When B2O3 (Cmc21) is measured, a = 7.804 Å (powder X-ray diffraction, on the paper's own axes) and the density is 3.11 g/cm³ (B2O3-II). beta-B2O3 [Cmc21] was studied in DFT (r2SCAN), where its a-axis lattice constant equals 7.808 Å, its b equals 4.618 Å, its unit-cell edge length c equals 4.132 Å, its crystallographic density D_x equals 3.103 g cm⁻³ and its mean NN distance equals 1.424 Å. Ag2PbSiO4 [I-4, no. 82] (under 16 GPa) was studied in hybrid DFT (HSE06), where its calculated minimum vertical band gap equals 2.462 eV. Ba5Sb2OSe [P4/mmm, no. 123] was studied in MVS, where its hole effective mass m_h* harmonically averaged over directions equals 0.338 m_0. Within rev-vdW-DF2, NbS2 [C2/m, no. 12] is found to have an average volume per atom of 18.9 Å³ per atom. FeRh2In3 [P4/mmm] was studied in DFT (PBEsol) (remark: not the ground state), where its magnetization M equals 0.35 μB per atom. Li2Ga2SiS6 [Cc, no. 9] was studied in r2SCAN+SOC, where its ΔH_f equals -1.08 eV atom⁻¹. Sc2Zn5In [Amm2, no. 38] was studied in MACE-MPA-0 (machine-learned potential), where its ΔH_f equals -0.29 eV atom⁻¹. In the lab, GeO2 (amorphous) shows a Poisson's ratio of 0.192, a longitudinal speed of sound of 3.61 km/s (290 K), a transverse speed of sound of 2.21 km/s (290 K) and a Debye temperature of 307 K (from elastic constants, sound velocities). Within Hartree-Fock, β-cristobalite-type GeO2 [I-42d] is found to have an elastic constant C33 of 71.21 GPa, an elastic constant C44 of 22.66 GPa, a ν (Hill average) of 0.173, a speed of sound (longitudinal, polycrystalline) of 4.424 km/s, a shear sound speed (polycrystalline) of 2.782 km/s and a θ_D^el of 351.6 K.